Compound	Space group	System	experiment	Theory	Remark	Ionization potential [eV]
MgZnO2	No. 12	(0 1 0)-oriented surface, 4.5 Å thick layer	-	PBEsol	-	4.48
magnesium silicon nitride	No. 156	(11-20)-oriented surface, 7.7 Å thick layer	-	r2SCAN	-	4.92
Li3Cl2I	No. 139	(1 1 0)-oriented surface, 5.5 Å thick layer	-	r2SCAN	-	7.04
platinum(IV) sulfide	No. 164	sheet, thickness of 4 layers	-	PBE+D3(BJ)	-	5.31
chalcopyrite copper gallium selenide	No. 122	(1 1 0)-oriented surface, 6.0 Å thick layer	-	HSE06+D3(BJ)	-	6.04
HfNCl	-	sheet	-	r2SCAN	-	6.99
wurtzite zinc(II) oxide	-	(10-10)-oriented surface, 8.5 Å thick layer	ionisation energy 8 eV ((10-10) face)	PBEsol	-	5.90
SrMg2N2	No. 164	(11-20)-oriented surface, 7.3 Å thick layer	-	r2SCAN	-	3.43
zinc silicon nitride	No. 160	(11-20)-oriented surface, 6.1 Å thick layer	-	HSE06@PBE	-	6.65
molybdenum(VI) oxide	-	sheet	-	LDA	-	8.73
Zn2STe	R3m	(11-20) surface, 4.0 Å film	-	PBEsol	-	5.73
W4SeS7	No. 160	sheet, thickness of 2 layers	-	r2SCAN	doubtful	5.52
HfZrS4	P2/m	sheet, 3 layers	-	HSE06@PBE	-	6.87
AuCrO2	R-3m	(11-20) surface, 9.1 Å film	-	PBE	-	4.37
InAlNSb	R3m	(11-20) surface, 3.9 Å film	-	PBE	-	5.17
sodium sulphide	No. 62	(0 1 0)-oriented surface, 10.8 Å thick layer	-	r2SCAN	-	4.29
LaAgF4	R-3m	(11-20) surface, 6.2 Å film	-	PBEsol	-	5.55
ZrSSe	-	sheet	-	PW91	doubtful	6.02
MgO	Fm-3m	(001) surface, 17.0 Å film	MgO (Fm-3m): ionisation energy 6.7 eV (MIES)	WC	-	5.26
zinc metastannate	No. 12	(0 0 1)-oriented surface, 15.3 Å thick layer	-	WC	-	7.58
ZnTe	F-43m	(110) surface, 10.9 Å film	ionisation energy 5.76 eV ((110) face)	PBE	-	5.19
Al2PAs	P3m1	(11-20) surface, 5.9 Å film	-	PBE	-	5.56
KMgBi	-	(100) film, approximately 7 Å thick, indexed in the ordered unit cell, with In on the outermost K sites	-	r2SCAN	-	4.64
InSb3SeTe5	No. 6	sheet, thickness of 2 layers	-	optB88-vdW	doubtful	4.95
3C-gallium(III) phosphide	-	(1 1 0)-oriented surface, 9.6 Å thick layer	ionisation energy 5.98 eV (single crystal, (110) face, 1x1 surface)	PBE0@PBE	-	6.10
InGa4As5	No. 160	(11-20)-oriented surface, 8.1 Å thick layer	-	PBEsol	-	4.97
MoSTe	-	selenium substituting for sulfur (SeS) in a sheet, site fraction 1/12	-	HSE06	doubtful	4.88
3C-silicon carbide	No. 216	(1 1 0)-oriented surface, H-terminated 7.7 Å slab	-	WC	-	5.08
yttrium niobate	No. 13	(0 1 0)-oriented surface, 10.8 Å thick layer	-	PBE	-	6.76
GeBiSbTe4	No. 160	sheet, thickness of 2 layers	-	r2SCAN+rVV10	doubtful	4.83
thallium monoselenide	No. 140	(1 0 1)-oriented surface, 5.2 Å thick layer	-	PBE	-	4.49
anosovite-type tantalum(V) nitride	-	(0 0 1)-oriented surface, 5.2 Å thick layer	Ta3N5 (orthorhombic, Cmcm): ionisation energy 6.2 eV (nanostructure, UPS)	PW91	-	5.18